Simulation summary

compound; symmetry; case; measured; method; remark; result
MgCd5ZnTe7; R3m; -; -; DFT (PBEsol); doubtful; "mean clamped-ion dielectric constant 8.447; long-wavelength refractive index n∞ averaged over polarisation directions 2.906"
tetragonal Au2HgGeTe4; I-42m; -1% uniaxial deformation along [100]; -; r²SCAN+SOC; -; DOS near EF (about ±0.2 eV) 0.099 states/eV per atom
tetragonal SrAu4ZnIn; I-4m2; -; -; r2SCAN meta-GGA; -; computed energy band gap 0.00 eV
monoclinic Sr2GaBiO6; C2/m; using the Sr2AuBiO6 cell parameters; -; HSE06 hybrid DFT; -; computed energy band gap 1.81 eV
tetragonal ZnHfSb; P4/nmm; -; -; HISS; -; volume per atom 21.0 Å³/atom
AlBN2; Pm; at 2.5 GPa; -; rev-vdW-DF2; without LO-TO splitting; maximum zone-center phonon frequency (no LO-TO splitting) 1374 cm-1
Y2SeS2; C2/m; -; -; r²SCAN+D3(BJ); -; directionally averaged hole effective mass (harmonic mean) 0.579 m_0
tetragonal CdZn3O4; P-4m2; -; -; r2SCAN meta-GGA; -; ΔEf -1.49 eV/atom
tetragonal ZrAu; P4/nmm; -; -; r2SCAN meta-GGA; -; volume per atom 19.9 Å³/atom
4H-tin disulfide; -; +4.5% (0001) biaxial strain; unstrained SnS2 (4-layer polytype, P63mc): band gap = 2.22 eV (optical absorption); HSE06+D3(BJ); -; computed energy band gap 1.70 eV
tetragonal NbZn6Sn; P4/mmm; -; -; DFT (PBEsol); without LO-TO splitting; maximum zone-center phonon frequency (no LO-TO splitting) 227 cm-1
Zr3In2Al; P4/mmm; -; -; DFT (PBEsol); -; ΔEf -0.41 eV/atom